Computed values

According to r²SCAN, Ca₃Ag₃Al₈ [Immm, #71] has a mean Bader charge (Ca) of 1.34 e, a mean Bader charge (Ag) of -1.16 e and a mean Bader charge (Al) of -0.07 e. At the r2SCAN with spin–orbit coupling level, MoMnRuAl [F-43m, #216] shows a magnetic anisotropy constant of -0.81 MJ/m³ and a magnetic anisotropy energy of -0.29 meV per magnetic atom. According to r²SCAN, ScZn₁₁ [I4₁/amd, #141] has an elastic constant (C11) of 170 GPa, an elastic constant (C12) of 64.3 GPa, an elastic constant (C13) of 56.0 GPa, an elastic constant (C33) of 183 GPa, an elastic constant (C44) of 40.1 GPa and an elastic constant (C66) of 27.1 GPa. According to r2SCAN+rVV10, Ba₃ZnP₃ [Cmce, #64] has a states at the Fermi level of 0.79 per eV per atom. At the r²SCAN level, Y₄Pd₃Zn [Pmm2, #25] shows a reflectance (450 nm) of 45 %, a reflectance (550 nm) of 54 %, a reflectance (633 nm) of 55 % and a reflectance (650 nm) of 54 %. At the r2SCAN+U level, dorallcharite (TlFe₃(SO₄)₂(OH)₆) shows a quadrupole coupling size (H) of 0.269 MHz, a highest NQR line (H) of 0.206 MHz, a field gradient Vzz (S) of -2.16 ×10²¹ V/m², a field gradient's asymmetry (S) of 0.01, a quadrupole coupling size (S) of 3.62 MHz and a highest NQR line (S) of 1.81 MHz. At the r2SCAN+rVV10 level, the 151Eu Mössbauer parameters of Na₃EuI₆ [C2, #5] shows an isomer shift against EuF3 (Eu) of -4.1 mm/s. At the r²SCAN level, Y4Rh5In [P4/mmm] shows a states at the Fermi level of 0.42 per eV per atom. At the r²SCAN level, MgNi2-type ScFe₂ shows a mean Bader basin volume (Sc) of 11.1 Å³ and a mean Bader basin volume (Fe) of 16.3 Å³. According to r2SCAN+rVV10, TlSeS₂ [P1, #1] has a volume of 28.1 Å³ per atom. At the r2SCAN shifted to the HSE06 gap level, Sn3(PO4)F3 [R3] shows a refractive index at long wavelengths of 1.84, an electronic permittivity of 3.38, a refractive index at 589 nm of 1.89, a birefringence at long wavelengths of 0.005, a birefringence at 589 nm of 0.012 and a Abbe number of 23. In the lab, Sn3(PO4)F3 (R3) shows a size of the birefringence of 0.027 (at 546 nm, polarizing microscope with Berek compensator). At the r2SCAN+U level, GaVO3 [P21/m] shows a shear modulus of 60.0 GPa, a Young's modulus of 153 GPa, a Poisson ratio of 0.27, a density of 4.93 g/cm³, a hydrostatic bulk modulus of 97.6 GPa and a universal anisotropy index of 2.7.